First-principles data

According to r2SCAN+rVV10, Cd3Cl8Tl2 [C2/m] has a density of states effective mass for electrons of 0.56 m0, an effective density of states in the conduction band at 300 K of 1e+19 cm^-3, a splitting between the lowest and second-lowest conduction bands of 0.33 eV, a valence-band hole effective mass of 1.8 m0, a density of states effective mass of holes of 4.3 m0 and a N_V (300 K) of 2.2e+20 cm^-3.
According to r2SCAN, Fe4NiPt5 [P4/mmm] has a Fe-site μ_spin magnitude (incl. SOC) of 3.28 Bohr magnetons, a Ni-site μ_spin magnitude (incl. SOC) of 0.95 Bohr magnetons, a Pt-site μ_spin magnitude (incl. SOC) of 0.39 Bohr magnetons and a total spin magnetization with SOC of 15.42 μB per formula unit.
At the r2SCAN level, Al3RuY3 [C2/m] shows a 450 nm reflectance of 49 %, a 550 nm reflectance of 51 %, a 633 nm reflectance of 52 % and a 650 nm reflectance of 53 %.
At the r2SCAN+U+rVV10 shifted to the HSE06 gap level, Br5MnRbSr [C2/c] shows an absorption threshold for vertical transitions at α = 1 μm⁻¹ of 5.08 eV, a calculated onset energy in excess of the band gap E_g of 0.12 eV, an absorption threshold for vertical transitions at α = 10 μm⁻¹ of 5.87 eV, a direct optical absorption coefficient α at λ = 589 nm of 0.00 per μm and a photovoltaic efficiency limit of a 0.5 μm film from direct optical transitions of 0.0 %.
At the r2SCAN level, Al11CaPt [C2/m] shows a 450 nm reflectance of 77 %, a 550 nm reflectance of 77 %, a 633 nm reflectance of 78 % and a 650 nm reflectance of 78 %.
According to r2SCAN+U, F6MgMoRb [Imma] has a density of states effective mass for electrons of 0.71 m0, an effective density of states in the conduction band at 300 K of 1.5e+19 cm^-3, a separation between the lowest conduction band and the next one of the same spin of 0.47 eV, an exchange splitting between the conduction band minima of the two spin channels of 0.08 eV, a valence-band hole effective mass of 4.2 m0 and a density of states effective mass of holes of 4.5 m0.
At the r2SCAN level, LaNOSr [Pbcm] shows a hole effective mass along [001] of 0.37 m0 and a m*_h,b of 3.3 m0.
According to r2SCAN+U, F8MoRa2 [C2/m] has a Weiss temperature of -0.56 K.
According to r2SCAN+rVV10, CuC10N4H4S4Cl2 [P-1] has a n(Cu 3d) per atom summed over filled states of 9.3, a band center ε_3d − E_VBM of occupied Cu states of -3.21 eV, a n(C 2p) per atom summed over filled states of 2.3, a band center ε_2p − E_VBM of occupied C states of -6.24 eV, a n(N 2p) per atom summed over filled states of 3.2 and a band center ε_2p − E_VBM of occupied N states of -5.34 eV.
At the r2SCAN level, Hf4C2SbS [P-6m2] shows an Im ε_inter at ħω = 3 eV of 11 and an Im ε_inter at ħω = 5 eV of 9.6.
At the r2SCAN level, Np2O8Pb [C2/m] shows a formation energy from the elements of -2.33 eV atom⁻¹.
According to r2SCAN, Al2BiCa6 [Immm] has a free-carrier plasma frequency of 1.88 eV, a v_F,rms of 2.70 ×10⁵ m/s, a ρ_0λ product of 42.0 ×10⁻¹⁶ Ω m², a minimum plasma frequency of 1.44 eV, a largest intraband plasma frequency of 2.34 eV and an electrical resistivity times electron mean free path (ρ·λ) for transport along the best axis of 30.7 ×10⁻¹⁶ Ω m².
At the GW (G0W0 from r2SCAN) level, O12Sc4Ti3 [P1] shows a calculated E_g (direct) of 4.91 eV, a QP renormalization factor Z_VBM of 0.75 and a quasi-particle pole strength at the conduction band bottom of 0.74.
At the r2SCAN level, Al3PdY3 [C2/m] shows a ρλ product along the least favorable axis of 56.8 ×10⁻¹⁶ Ω m² and a charge-current spin polarization P_j of 17 %.
At the r2SCAN level, B2Mn3 [P4/mbm] shows an Im ε_inter at ħω = 3 eV of 13 and an Im ε_inter at ħω = 5 eV of 9.4.
At the HSE06 level, CdI2-type hafnium diselenide shows a calculated E_g (direct) of 2.25 eV, a calculated band gap with SOC of 0.96 eV and a calculated smallest direct gap including spin–orbit coupling (SOC) of 1.99 eV. Experiment gives HfSe2 (P-3m1) a smallest direct gap of 2.02 eV (1T, reflectivity) and a band gap of 1.1 eV.
At the r2SCAN+U+rVV10 shifted to the HSE06 gap level, Cl6Cu2NiRb2 [P-1] shows a refractive index at 589 nm for light polarized at 15° to b of 1.79, a n(589 nm) at 44° from c of 1.79 and a refractive index nearly perpendicular to (100) at a wavelength of 589 nm of 1.88.
According to r2SCAN, NpCoBeP2 [I-4m2] has a DOS at the Fermi level (SOC included) of 0.64 per eV per atom.
At the r2SCAN level, Ti7Ga2 [P-3m1] shows a density of states at the Fermi level of 0.96 per eV per atom.
According to r2SCAN, GePd4Sb3Sr2 [P-4m2] has a density of states at the Fermi level of 0.52 per eV per atom.
According to r2SCAN+U, MgO12V5 [P1] has an electron effective mass along a direction 28° from [100] of 3.6 m0, an electron effective mass at 29° from the normal to the ac plane of 5.0 m0 and an electron effective mass at 12° from c* of 6.6 m0.
At the r2SCAN level, BiNa6O6Rb [R-3m] shows a r2SCAN gap without SOC of 1.69 eV.
According to r2SCAN, AlCu [Pmmn] has an elastic constant C44 of 83.7 GPa, an elastic constant C55 of 82.4 GPa and an elastic constant C66 of 64.9 GPa.
According to r2SCAN, HoP3Zn3 [P63/mmc] has an average Bader charge of Ho of 1.79 e, an average Bader charge of Zn of 0.67 e and an average Bader charge of P of -1.26 e.